Computed values

Calculations on an aluminum substitutional on indium (Al$_{\mathrm{In}}$) (next to 1 P and 3 Sb) in monoclinic InGaPSb (Cm) (1/9 substitution) with HISS+SOC yield a calculated largest energy gap near the Fermi level of 0.831 eV and a calculated gap between the highest occupied and lowest unoccupied levels of 0.831 eV.
Calculations on monoclinic MgHg$_2$STe$_2$ (Cm) with DD-RSH-CAM yield a calculated largest energy gap near the Fermi level of 0.990 eV and a calculated gap between the highest occupied and lowest unoccupied levels of 0.990 eV.
Calculations on neutral copper in an interstitial position (Cu$_{\mathrm{i}}$) in monoclinic Li$_2$MoOF$_5$ (Cm) (periodic cell with 27 atoms) with DFT-HSE06 (remark: doubtful) yield a calculated largest energy gap near the Fermi level of 0.880 eV.
With DFT-HSE06, we obtain for a boron substitutional on oxygen (B$_{\mathrm{O}}$) (site 1 of 2) in tetragonal Pb$_3$O$_4$ (P4$_2$/mbc) (1/16 substitution) a calculated largest energy gap near the Fermi level of 1.010 eV, a calculated gap between the highest occupied and lowest unoccupied levels of 1.010 eV, a total spin moment per cell of 1 Bohr magnetons and a largest atomic spin magnetic moment of 0.240 Bohr magnetons. When Pb3O4 (P42/mbc) is measured, the band gap is 2.1 eV (n-type).
Calculations on orthorhombic ordered In$_{0.375}$Ga$_{0.625}$Sb (Pmm2) with DFT-HSE06 yield a calculated largest energy gap near the Fermi level of 0.336 eV and a calculated gap between the highest occupied and lowest unoccupied levels of 0.336 eV.
Calculations on a sheet of HfSHBr with HSEsol yield a calculated largest energy gap near the Fermi level of 3.193 eV and a calculated gap between the highest occupied and lowest unoccupied levels of 3.193 eV.
With DFT-HSE06, we obtain for Sb substituting for Cd in Cs2MgCdP2 (P-4m2) (1 in 8) a calculated largest energy gap near the Fermi level of 0.835 eV and a calculated gap between the highest occupied and lowest unoccupied levels of 0.000 eV.
Calculations on orthorhombic GeS with DFT-HSE06 yield a calculated largest energy gap near the Fermi level of 1.702 eV and a calculated gap between the highest occupied and lowest unoccupied levels of 1.702 eV. In the lab, GeS (Pnma) shows a band gap of 1.69 eV (orthorhombic layered alpha-GeS, 0 K, optical absorption).
Calculations on trigonal Ca$_2$CdO$_3$ (P$\bar{3}$m1) with DFT-r2SCAN yield a calculated largest energy gap near the Fermi level of 2.943 eV and a calculated gap between the highest occupied and lowest unoccupied levels of 2.943 eV.
With DD-RSH-CAM, we obtain for the neutral nitrogen vacancy (V$_{\mathrm{N}}$) in hexagonal SrCaNI (P6$_3$mc) (periodic cell with 32 atoms) a calculated largest energy gap near the Fermi level of 0.814 eV, a calculated gap between the highest occupied and lowest unoccupied levels of 0.788 eV, a total spin moment per cell of 1 Bohr magnetons and a largest atomic spin magnetic moment of 0.071 Bohr magnetons.
Calculations on the neutral germanium vacancy (V$_{\mathrm{Ge}}$) (site 1 of 2) in monoclinic Al$_2$Ge$_2$O$_7$ (P2$_1$/m) (periodic cell with 44 atoms) with DFT-HSE06 (remark: doubtful) yield a calculated largest energy gap near the Fermi level of 3.158 eV.
With DFT-r2SCAN, we obtain for a bismuth substitutional on germanium (Bi$_{\mathrm{Ge}}$) (site 3 of 3) in monoclinic SnGe$_3$SeTe$_3$ (Cm) (1/18 substitution) a calculated largest energy gap near the Fermi level of 0.285 eV and a calculated gap between the highest occupied and lowest unoccupied levels of 0.000 eV.
Calculations on a silver substitutional on magnesium (Ag$_{\mathrm{Mg}}$) (site 2 of 2) in orthorhombic Mg$_3$V$_2$O$_8$ (Cmce) (1/6 substitution) with DFT-r2SCAN yield a calculated largest energy gap near the Fermi level of 1.928 eV and a calculated gap between the highest occupied and lowest unoccupied levels of 0.536 eV. As measured, undoped Mg3V2O8 (Cmce) has an optical gap of 3.85 eV (fundamental absorption boundary, optical absorption).
Calculations on a cesium substitutional on barium (Cs$_{\mathrm{Ba}}$) in tetragonal BaWO$_4$ (1/4 substitution) with RS-DDH (remark: doubtful: the k-mesh, or the interpolation on it, may be too coarse) yield a calculated largest energy gap near the Fermi level of 5.602 eV and a calculated gap between the highest occupied and lowest unoccupied levels of 1.168 eV.
Calculations on tetragonal ordered AlP$_{0.8}$Sb$_{0.2}$ (I$\bar{4}$) with DFT-HSE06 yield a calculated largest energy gap near the Fermi level of 2.050 eV and a calculated gap between the highest occupied and lowest unoccupied levels of 2.050 eV.
Calculations on Sb substituting for Sn in MgCd3Sn2O8 (Imm2) (1 in 4) with DFT-PBEsol yield a calculated largest energy gap near the Fermi level of 0.465 eV and a calculated gap between the highest occupied and lowest unoccupied levels of 0.000 eV.